First-principles data

Task: estimate the MS-B86bl result for NiCo2Mo3Si3 in P3m1, no. 156 (remark: doubtful: it includes the strain energy of another functional's geometry).
Answer: E_form 0.06 eV/atom

Q: What does r2SCAN give for Y4N2Br5Cl in Cm, no. 8?
A: The E_form is -2.28 eV/atom.

Task: estimate the LDA result for Cs3Cl2Br in P-3m1, no. 164 (remark: doubtful: it includes the strain energy of another functional's geometry).
Answer: E_form -2.08 eV/atom

Task: estimate the r2SCAN result for B4As3P in P63mc, no. 186.
Answer: E_form -0.19 eV/atom

Q: What does r2SCAN give for CuYCaTe3 in P21/m, no. 11?
A: The E_form is -1.35 eV/atom.

Q: What does rVV10 give for PtSSe in R-3m, no. 166?
A: The E_form is -0.39 eV/atom.

Task: estimate the HSE06 result for ordered Sn0.25Ge0.75 in C2, no. 5 (remark: doubtful: it includes the strain energy of another functional's geometry).
Answer: E_form 0.04 eV/atom

Q: What does vdW-DF2 give for PdRuLaSi2 in I-4m2, no. 119 (remark: doubtful: it includes the strain energy of another functional's geometry)?
A: The E_form is -0.59 eV/atom.

Q: What does optB88-vdW give for Au2Ir2Rh3RuMg8 in Pm, no. 6 (remark: doubtful: it includes the strain energy of another functional's geometry)?
A: The E_form is -0.46 eV/atom.

Q: What does TM give for HfTa3V8 in P3m1 (remark: doubtful: it includes the strain energy of another functional's geometry)?
A: The E_form is -0.09 eV/atom.

Task: estimate the SCAN+rVV10 result for Fe2MoV in P4/mmm, no. 123 (remark: doubtful: it includes the strain energy of another functional's geometry).
Answer: E_form 0.08 eV/atom

Task: estimate the PBEsol result for Lu2GeTe in I-42d, no. 122.
Answer: E_form -0.47 eV/atom

Task: estimate the OFR2 result for LaMg4Ca3 in P4/mmm, no. 123 (remark: doubtful: it includes the strain energy of another functional's geometry).
Answer: E_form -0.08 eV/atom

Task: estimate the r2SCAN result for RuV3Te6 in R-3, no. 148 (remark: not the ground state).
Answer: E_form -0.43 eV/atom

Q: What does r²SCAN+rVV10 give for Co4TaHf2Ge2Si2 in Imm2, no. 44 (remark: doubtful: it includes the strain energy of another functional's geometry)?
A: The E_form is -0.62 eV/atom.

Task: estimate the PET-MAD-S 1.6 (machine-learned potential) result for η-Sn4Au in Ccce, no. 68.
Answer: E_form 0.03 eV/atom
Experiment gives Sn4Au (Aea2) a formation enthalpy of -39.5 kJ/mol (solution calorimetry).

Q: What does r²SCAN+D3(BJ) give for Zr3SSe3Te2 in Cm, no. 8?
A: The E_form is -1.45 eV/atom.

Q: What does HSE06 give for Rb2GeClIBr2 in Immm, no. 71?
A: The E_form is -1.34 eV/atom.

Task: estimate the PET-OMat-S (machine-learned potential) result for pyrite-type GeN2.
Answer: E_form 0.21 eV/atom

Task: estimate the r²SCAN+SOC result for MgY2Cu2 in P4/mbm.
Answer: E_form -0.25 eV/atom

Q: What does r2SCAN give for Al2Pd4La in I4/mmm, no. 139?
A: The E_form is -0.88 eV/atom.

Q: What does PET-OMAD-S (machine-learned potential) give for CaSr2Ba3 in Cmmm, no. 65?
A: The E_form is 0.02 eV/atom.

Q: What does HSE06 give for WTa in Fd-3m, no. 227 (remark: doubtful: it includes the strain energy of another functional's geometry)?
A: The E_form is -0.06 eV/atom.

Task: estimate the HSE06 result for Ni2PdCo in P3m1, no. 156 (remark: doubtful: it includes the strain energy of another functional's geometry).
Answer: E_form -0.07 eV/atom

Task: estimate the r2SCAN result for PtNiTe10 in C2/m, no. 12.
Answer: E_form -0.11 eV/atom

Q: What does PBEsol give for In3VO6 in R3, no. 146?
A: The E_form is -1.78 eV/atom.

Q: What does HSE06 give for Pd3Fe in I4/mmm, no. 139 (remark: doubtful: it includes the strain energy of another functional's geometry)?
A: The E_form is -0.35 eV/atom.
As measured, Pd3Fe (Pm-3m) has a formation enthalpy of -63.99 kJ/mol (high-temperature direct synthesis calorimetry).

Task: estimate the r²SCAN+rVV10 result for HfZrTaSe6 in R3 (remark: doubtful: it includes the strain energy of another functional's geometry).
Answer: E_form -1.31 eV/atom

Q: What does HSE06+D3(BJ) give for Sn2TaS3Te2Se in Cm, no. 8 (remark: doubtful: it includes the strain energy of another functional's geometry)?
A: The E_form is -0.50 eV/atom.

Task: estimate the PET-MAD-S 1.6 (machine-learned potential) result for Nb4AgSnC2 in P-6m2.
Answer: E_form -0.39 eV/atom

Task: estimate the SevenNet-l3i5 (machine-learned potential) result for La4PSeS2 in I-4m2.
Answer: E_form -2.02 eV/atom

Q: What does PBEsol give for RhIr3Ca2 in R-3m, no. 166?
A: The E_form is -0.40 eV/atom.